First-principles data

Crystal  Space group  Case  Functional  Remark  Result  experiment
PbSnO3  Pca21  -  PBEsol  doubtful  directionally averaged hole effective mass (harmonic mean) 1.855 m0  -
Cd2 S1 Se2 Zn1  I-4m2, #119  -  SevenNet-l3i5 (machine-learned potential)  -  E_f -0.66 eV/atom  -
iron nickel boride (FeNiB2)  Imma, #74  (001) plane strained biaxially by +3%  PBEsol  -  net magnetization 0.19 μB per atom  -
titanium vanadium tantalum carbide (Ti2VTa2C5)  R-3m, #166  (0001) plane strained biaxially by +3%  PBEsol  -  DOS within ~0.2 eV of EF 0.399 states/eV per atom  -
gallium aluminum antimonide (Ga2AlSb3)  I-4m2, #119  -  PBEsol  -  cell volume per atom 28.8 A^3/atom  -
MoW3 intermetallic  Ama2, #40  -  optB88-vdW  -  E_f 0.10 eV/atom  -
TaNbV3Mn  R3m  +2% biaxial strain in the (0001) plane  PBEsol  -  DOS within ~0.2 eV of EF 0.533 states/eV per atom  -
calcium beryllium nitride (CaBe2N2)  P-3m1, #164  -  PET-MAD-S 1.6 (machine-learned potential)  -  cell volume per atom 9.1 A^3/atom  CaBe2N2 (I4/mcm): volume 10.64 Å³/atom (diffraction)
bcc indium metal  -  -  CHGNet 0.3.0 (machine-learned potential)  -  cell volume per atom 28.1 A^3/atom  In (I4/mmm): volume 25.49 Å³/atom (diffraction)
platinum monosilicide (PtSi)  Pm-3m, #221  -  PBEsol  -  cell volume per atom 14.1 A^3/atom  PtSi (Pnma): volume 14.95 Å³/atom (diffraction)
As1 Ga3 Sb2  P3m1, #156  -  PET-MAD-S 1.6 (machine-learned potential)  -  E_f -0.28 eV/atom  -
tetragonal germanium oxide  -  P = 15 GPa  PBEsol  -  lowest zone-center optical phonon frequency (negative if imaginary) 117.5 cm-1; average ε∞ 4.143; isotropically averaged refractive index n(λ → ∞) 2.035; signed birefringence (nε − nω) 0.078  GeO2 (P42/mnm) at ambient pressure: electronic permittivity 4.4 (along c); GeO2 (hexagonal, P3121) at ambient pressure: size of the birefringence 0.04; GeO2 (tetragonal, rutile, P42/mnm) at ambient pressure: refractive index 2.05
Mg4 Se3 Te1  P3m1, #156  -  SevenNet-0 (machine-learned potential)  -  lowest zone-center optical phonon frequency (negative if imaginary) 36.73 cm-1  -
Pb2ZrTiO6  P4mm  -1% uniaxial strain along [001]  PBE  without LO-TO splitting  maximum zone-center phonon frequency (no LO-TO splitting) 738 cm-1  -
O8 Si1 Ti3  P2/m, #10  (001) plane strained biaxially by -1.2%  HSE03  -  theoretical lowest direct bandgap 2.783 eV  -
B1 S1 W4  I-4m2, #119  -  PBE  -  DOS within ~0.2 eV of EF 0.629 states/eV per atom  -
Ni2Pt3PdSi3  Amm2  -  PBEsol  -  DOS within ~0.2 eV of EF 0.228 states/eV per atom  -
rock-salt NaBr  Fm-3m  +2.4% biaxial strain in the (001) plane, other dimensions held  PET-OMat-S+D3(BJ) (machine-learned potential)  -  lowest zone-center optical phonon frequency (negative if imaginary) 120.7 cm-1  -
Hf2ZrTiO8  Pm  +1.6% uniaxial strain along [010]  PBEsol  -  cell volume per atom 11.1 A^3/atom  -
scandium aluminum nitride (Sc3AlN4)  C2/m, #12  under +6.75% shear between [100] and [010]  r2SCAN  doubtful  electron band mass 0.33 m0  -
yttrium cobalt titanium oxide (Y2CoTiO6)  Fm-3m, #225  at the lattice parameters of La2CoTiO6  PBEsol  -  net magnetization 0.09 μB per atom  -
Co3Pd2 intermetallic  I4/mmm, #139  in the ferromagnetic phase  SCAN  -  net magnetization 1.28 μB per atom  -
PdCu2AuSn2 intermetallic  I4mm, #107  -  LDA  -  DOS within ~0.2 eV of EF 0.285 states/eV per atom  -
C1 Hf2 N2 Zr1  I4/mmm, #139  -2.4% biaxial (001) strain at constant perpendicular cell length  PET-MAD-S 1.6 (machine-learned potential)  -  strain energy Es 27.68 meV/atom; average in-plane normal stress (+ tensile, − compressive) -16.66 GPa  -
Ge1 O8 Si1 Sn2  Cmm2, #35  +3% biaxial (010) strain at constant perpendicular cell length  rigid-ion Morse (force field)  without LO-TO splitting  maximum zone-center phonon frequency (no LO-TO splitting) 883 cm-1  -
As1 Br1 Ta4  P4mm, #99  -  MACE-MPA-0 (machine-learned potential)  -  lowest zone-center optical phonon frequency (negative if imaginary) 42.84 cm-1  -
Ge1 O6 Sb2  R3, #146  at the lattice parameters of SnSb2O6  SevenNet-l3i5 (machine-learned potential)  -  elastic constant C44 25.55 GPa; Poisson's ratio (Voigt–Reuss–Hill average) 0.179; polycrystalline longitudinal sound velocity 3.744 km s⁻¹; aggregate shear-wave velocity VS 2.341 km s⁻¹; ΘD (elastic) 307.0 K  -
CuTe  P63/mmc  -  rev-vdW-DF2  -  aggregate shear-wave velocity VS 1.565 km s⁻¹; ΘD (elastic) 192.3 K  -
AlTaW2Mo4  R-3m  -  PET-OMat-S (machine-learned potential)  -  G_Hill 85.14 GPa; VRH Young's modulus 227.4 GPa; elastic constant C11 355.7 GPa; elastic constant C12 175.8 GPa; elastic constant C13 161.0 GPa; elastic constant C33 365.9 GPa  -
LuNi5 intermetallic  P6/mmm, #191  (11-20) plane strained biaxially by +2.4%  PBEsol  -  lattice parameter along the a axis 4.825 Å; c lattice constant 3.991 Å; mass density 9.879 g cm⁻³; avg. NN distance rNN 2.441 Å; shortest bond length from Ni to its first coordination sphere 2.337 Å; longest Ni bond length in the first coordination shell 2.450 Å  unstrained LuNi5 (P6/mmm): a = 4.834, c = 3.969 Å (diffraction)
Mo4AlSe8  R3m  -  PBE  -  net magnetization 0.08 μB per atom  -
As2 Ga3 In1 Sb2  Pm, #6  (001) plane strained biaxially by -1%  PET-OMat-S (machine-learned potential)  -  cell volume per atom 28.1 A^3/atom  -